DFT (r2SCAN) run on L12 Fe3Ga, ε_biax = -1% in the (001) plane finished: density of states within about 0.2 eV of the Fermi level = 0.391 states/eV per atom, mean Fermi velocity = 3.600 10⁵ m/s, spin polarisation near the Fermi level = -43.01 %, largest spin moment on one atom = 2.591 μB, energy relative to the unstrained cell = 0.957 meV/atom, mean in-plane stress, positive in tension = -1.374 GPa; vs experiment: unstrained Fe3Ga (Fm-3m): ordered moment = 1.7 μB (for Fe)
DFT (PBEsol) run on LaAs2O4I [P4/mmm] finished: lowest optical phonon at the zone centre (negative if imaginary) = -256.5 cm⁻¹
PET-OMat-S (machine-learned potential) run on Ba3SrHf2S8 [C2, monoclinic] finished: bulk modulus = 28 GPa
LAK run on half-Heusler MgPtSb [F-43m] finished: volume = 21 Å³/atom
DFT (r2SCAN) run on LuSc3O6 [R3, rhombohedral], using the LaSc3O6 cell parameters finished: lowest optical phonon at the zone centre (negative if imaginary) = 147.9 cm⁻¹, mean electronic relative permittivity = 4.306, long-wavelength refractive index (mean over directions) = 2.075, birefringence (extraordinary less ordinary index) = -0.080
rev-vdW-DF2 run on HfMoS3Te [P3m1, trigonal] (remark: without LO-TO splitting) finished: highest zone-center phonon frequency = 427 cm-1
PET-OMAD-S (machine-learned potential) run on La2S2Se [Immm, orthorhombic] (remark: without LO-TO splitting) finished: highest zone-center phonon frequency = 233 cm-1
hybrid DFT (HSE06) run on PbGe3O8 [R-3] finished: mean electron effective mass = 0.19 m_e
PET-OMat-S (machine-learned potential) run on Zr5Al [Cmmm, orthorhombic] (remark: without LO-TO splitting) finished: highest zone-center phonon frequency = 237 cm-1
DFT (r2SCAN) run on CuCrO2 [Cmcm, orthorhombic], +3% axial strain in the [100] direction finished: volume = 11 Å³/atom; vs experiment: unstrained CuCrO2 (R-3m): volume = 10.91 Å³/atom (diffraction)
Stillinger-Weber (force field) run on CdSe [R3m, rhombohedral] finished: lowest optical phonon at the zone centre (negative if imaginary) = 41.10 cm⁻¹
DD-RSH-CAM+SOC run on Ga2Al5Sb7 [R3m] finished: calculated smallest direct gap = 1.087 eV
MACE-MPA-0 (machine-learned potential) run on AgAlO2 [P6_3/mmc, hexagonal] finished: volume = 12 Å³/atom; vs experiment: volume = 11.09 Å³/atom (diffraction)
DFT (r2SCAN) run on Rb2Cs2OBr2 [I4/mmm, tetragonal] finished: volume = 41 Å³/atom
MACE-MPA-0 (machine-learned potential) run on FeCu4S4 [I-42m, tetragonal], +1% axial strain in the [001] direction finished: lowest optical phonon at the zone centre (negative if imaginary) = 84.27 cm⁻¹
BLYP run on In [I4/mmm, tetragonal], +1% axial strain in the [001] direction (remark: doubtful) finished: energy relative to the unstrained cell = 0.119 meV/atom, uniaxial stress, positive in tension = 0.063 GPa
PET-OMat-S (machine-learned potential) run on CsCuCdTe2 [Cmme] finished: formation energy = -0.5 eV/atom
hybrid DFT (HSE06) run on Fr2ZnF4 [I4/mmm, tetragonal] finished: elastic constant C33 = 29.83 GPa, elastic constant C44 = 8.66 GPa, Poisson's ratio (Hill average) = 0.285, longitudinal speed of sound in a polycrystal = 2.485 km/s, transverse speed of sound in a polycrystal = 1.363 km/s, elastic Debye temperature = 165.3 K
HSE06+BSE run on NaInS2 [R3m, rhombohedral] finished: binding energy of the lowest direct exciton = 0.298 eV, refractive index at 589 nm with excitons = 2.623
DFT (r2SCAN) run on Zn2Pb2AsP2Sb [C2, monoclinic] finished: density of states within about 0.2 eV of the Fermi level = 0.042 states/eV per atom
rMS-RPBEl run on VPb2Cl6 [C2/m] (remark: doubtful: it includes the strain energy of another functional's geometry) finished: formation energy = -1.0 eV/atom
DFT (LDA) run on BeCd2ZnS4 [R3m, rhombohedral] finished: mean electron effective mass = 0.17 m_e
MACE-MPA-0 (machine-learned potential) run on Al5NP3As [R3m, rhombohedral] finished: lowest optical phonon at the zone centre (negative if imaginary) = 63.60 cm⁻¹
rVV10 run on AlAsSiSe [P3m1, trigonal] finished: volume = 25 Å³/atom
PET-OMat-S (machine-learned potential) run on MgSbTe2Br [C2/m], on the lattice of MgSbSe2Br (remark: without LO-TO splitting) finished: highest zone-center phonon frequency = 335 cm-1
PET-OMat-S+D3(BJ) (machine-learned potential) run on AlTe [R-3m], +1.5% biaxial strain in the (0001) plane finished: volume = 31 Å³/atom
r2SCAN+D3(BJ) run on PtTe [R-3m], +1.2% uniaxial strain along [1-100] finished: lowest optical phonon at the zone centre (negative if imaginary) = 87.50 cm⁻¹
MACE-MPA-0 (machine-learned potential) run on Mg2Al3InO8 [Cm, monoclinic] finished: volume = 10 Å³/atom
AK13 run on Lu7InO12 [Pm] finished: mean electron effective mass = 0.93 m_e
PET-OMAD-S (machine-learned potential) run on WRu [P4/nmm, tetragonal] finished: formation energy = 0.1 eV/atom
HSE03 run on BaZnGeSi2 [I-4m2] finished: calculated band gap = 0.0 eV
DFT (PBEsol) run on NaAgCl2 [P-4m2, tetragonal] finished: bulk modulus = 22 GPa